DFT results

With r²SCAN, we obtain for lithium orthoniobate (P63mc) a theoretical density of 3.32 g cm⁻³, a ΔE vs. competing phases of 20 meV atom⁻¹ and a cohesive energy of 5.42 eV atom⁻¹.
When Ta (Im-3m) is measured, the density is 16500 kg/m³ (293 K) and the cohesive energy is 186.9 kcal/mol. Calculations on body-centered cubic tantalum with r2SCAN+rVV10 yield a theoretical density of 16.80 g cm⁻³, a cohesive energy of 8.34 eV atom⁻¹ and a N(E_F) of 1.212 per eV per atom.
With r²SCAN, we obtain for Zr6Ti7B16 (P-3m1) a theoretical density of 5.41 g cm⁻³, a ΔE vs. competing phases of 42 meV atom⁻¹, a cohesive energy of 6.61 eV atom⁻¹ and a N(E_F) of 0.34 per eV per atom.
Calculations on YCo4Ni (P6/mmm) (transition: Curie) with PBE force theorem yield a Curie–Weiss temperature from the magnetic force theorem of 1166 K, a magnon bandwidth from the magnetic force theorem of 501 meV and a magnon stiffness calculated with the force theorem of 632 meV Å².
As measured, CuGaO2 (R-3m) has a band gap of 2.55 eV (powder, optical absorption). With HSE06, we obtain for delafossite CuGaO2 (R-3m) a calculated electronic band gap of 2.45 eV.
Calculations on TaNi2Si2 (I4/mmm) with r²SCAN yield a calculated electronic band gap of 0.00 eV.
With r2SCAN+U, we obtain for Bi3Mn2Sb3O14 (R-3m) a calculated smallest direct gap of 2.04 eV.
With r²SCAN, we obtain for Ca5Si2N6 (C2/m) a mean atomic volume of 14.9 A^3/atom.
Calculations on YAg2BiSe4 (Cmm2) with r2SCAN+rVV10 yield a theoretical density of 6.88 g cm⁻³, a ΔE vs. competing phases of 36 meV atom⁻¹ and a cohesive energy of 3.85 eV atom⁻¹.
With r²SCAN, we obtain for GdYB8 (Cmmm) a G of 152 GPa and a Young modulus of 357 GPa.
With r2SCAN+U, we obtain for Pr4Mn3GeO12 (P-1) a theoretical density of 6.78 g cm⁻³ and a ΔE vs. competing phases of -2 meV atom⁻¹.
With HSEsol, we obtain for HfBr4 (P2/c) a calculated electronic band gap of 4.40 eV.
Calculations on LiCdI3 (P3m1) with HSE06 yield a calculated electronic band gap of 2.66 eV.
Calculations on Li2Sn3O7 (C2/m) (gap: HSE06, wavelength: 589, thickness: 500) with r2SCAN+rVV10 with independent particles and HSE06's gap, where absorption reaches 1 per μm (remark: by direct transitions alone, 0.24 eV above the indirect gap) yield an absorption onset (α = 1 μm⁻¹) of 4.33 eV.
Calculations on KGeH3 (R3m) with r²SCAN yield a mean atomic volume of 18.7 A^3/atom.
Experimentally, ZnWO4 (P2/c) has a formation enthalpy of -1235 kJ/mol (298 K). Calculations on zinc tungstate (P2/c) with r²SCAN yield a heat of formation of -2.14 eV atom⁻¹.
Experimentally, PbV2O6 (Pnma) has a band gap of 2.6 eV. With HSE06, we obtain for PbV2O6 (C2/m) a calculated electronic band gap of 3.05 eV.
With HSE06, we obtain for RbBrCl2 (I4/mcm) a calculated smallest direct gap of 3.73 eV.
In the lab, FeMoO4 (high-pressure modification (triclinically distorted NiWO4 type), P-1) shows a Néel temperature of 45 K (magnetic susceptibility and Mössbauer). Calculations on iron(II) molybdate (Cmmm) (transition: Néel) with r2SCAN+U fit to orders, Monte Carlo yield a T_N from exchange constants fitted to spin-configuration energies of 236 K.
Calculations on Ta4AlGe (F222) with PBE yield a heat of formation of -0.24 eV atom⁻¹.
Calculations on cesium hafnium iodide (Fm-3m) with PBE yield a heat of formation of -1.27 eV atom⁻¹.
With r²SCAN, we obtain for Cs2Rb2Sc3F13 (P4/mmm) a theoretical density of 3.57 g cm⁻³ and a cohesive energy of 5.06 eV atom⁻¹.
With r²SCAN, we obtain for Th2Pd2In (P4/mbm) a mean atomic volume of 24.0 A^3/atom.
Calculations on ScReZn (R3m) with r²SCAN yield a bulk modulus K of 137 GPa.